Calculated properties

According to PBE, RuZrCaPbO6 [F-43m, no. 216] has a net magnetic moment of 0.2 μB/atom.

According to PET-MAD-S 1.6 (machine-learned potential), Hf5C2N3 [R-3m, no. 166] has an elastic constant C44 of 178.9 GPa, a Poisson's ratio (Hill average) of 0.215, a longitudinal speed of sound in a polycrystal of 5.663 km/s, a transverse speed of sound in a polycrystal of 3.413 km/s and an elastic Debye temperature of 490.6 K.

At the PBE level, ZnHf4Si [I422, no. 97] (-1% axial strain in the [110] direction) shows a density of states within about 0.2 eV of the Fermi level of 1.024 states/eV per atom, an energy relative to the unstrained cell of 0.958 meV/atom and a uniaxial stress, positive in tension of -1.516 GPa.

According to PBE, ordered LiTa0.5Nb0.5O3 [R-3, no. 148] (+1.5% axial strain in the [0001] direction) has a theoretical smallest direct gap of 2.935 eV.

At the PET-OMat-S (machine-learned potential) level, ordered In0.25Ga0.75Sb [P3m1, no. 156] shows a shear modulus (Hill average) of 22.93 GPa, a Young's modulus (Hill average) of 57.89 GPa, an elastic constant C11 of 72.26 GPa, an elastic constant C12 of 28.17 GPa, an elastic constant C13 of 19.59 GPa and an elastic constant C33 of 86.42 GPa.

According to PBE, rhombohedral AlNdO3 has a volume of 11 Å³/atom. In experiments on it, the volume is 10.69 Å³/atom (diffraction).

At the WC level, cubic TaN shows a mean Fermi velocity of 10.03 10⁵ m/s.

At the PBE level, AuInSb2 [P3m1, no. 156] shows a density of states within about 0.2 eV of the Fermi level of 0.588 states/eV per atom and a mean Fermi velocity of 5.946 10⁵ m/s.

According to LDA, a 2D slab of BN (both in-plane lattice constants changed by +3%) has an ionization energy of 6.3 eV.

According to AM05, cuprite Cu2O ((001) biaxial strain, ε = -1.2%) has a lowest optical phonon at the zone centre (negative if imaginary) of 72.00 cm⁻¹.

According to PBEsol, La2ScAlO6 [R-3] (remark: doubtful) has a hole mass (harmonic mean over directions) of 1.011 m_e.

At the PBE+D3 level, a 2D slab of Al2BN3 (both in-plane lattice constants changed by -2%) shows an ionization energy of 5.3 eV.

At the r2SCAN level, Ni5MnCoFe7 [P4mm, no. 99] (remark: doubtful: it includes the strain energy of another functional's geometry) shows a formation energy of 0.0 eV/atom.

At the PBE level, InBSb2 [P-4m2, no. 115] shows a volume of 26 Å³/atom.

According to MACE-MPA-0 (machine-learned potential), VHI [P63/mmc] has a lowest optical phonon at the zone centre (negative if imaginary) of -195.6 cm⁻¹.

According to PBE, HgCdAsF [R3m, no. 160] has a volume of 27 Å³/atom.

According to r2SCAN+D3(BJ), Na4SrS2F2 [P4/mmm] (remark: doubtful: it includes the strain energy of another functional's geometry) has a formation energy of -2.0 eV/atom.

At the LDA level, CuGaS2 [R-3m] (+3% biaxial strain in the (0001) plane) shows a density of states within about 0.2 eV of the Fermi level of 0.372 states/eV per atom, a mean Fermi velocity of 4.277 10⁵ m/s, an energy relative to the unstrained cell of 15.28 meV/atom and a mean in-plane stress, positive in tension of 5.175 GPa.

According to PBE, RbLaIrO4 [I4mm] (+1% biaxial strain in the (100) plane) has a density of states within about 0.2 eV of the Fermi level of 0.450 states/eV per atom, an energy relative to the unstrained cell of -1.347 meV/atom and a mean in-plane stress, positive in tension of 0.409 GPa.

According to r2SCAN, ordered NiGe0.25Si0.75 [P2_1, no. 4] (under 4 GPa) has a density of states within about 0.4 eV of the Fermi level of 0.262 states/eV per atom.

According to GFN1-xTB (tight binding), ordered Sn0.5Si1.5GeC [Pm, no. 6] (remark: doubtful: it relaxed to a cell whose proportions differ from the given one's by over 8%) has a volume of 16 Å³/atom.

According to r2SCAN, ordered HfTa0.5Nb0.5C2 [C2/m, no. 12] (+2.25% [010]/[100] shear strain) has a mean distance to the nearest neighbour of 2.242 Å, a shortest distance from Ta to its first shell of neighbours of 2.224 Å and a longest distance from Ta to its first shell of neighbours of 2.263 Å.

According to MS2, antifluorite PbMg2 has a density of states within about 0.2 eV of the Fermi level of 0.095 states/eV per atom.

According to HSE06@PBE, α-Ge3N4 (-2.25% axial strain in the [1-100] direction) has a theoretical band gap of 3.9 eV.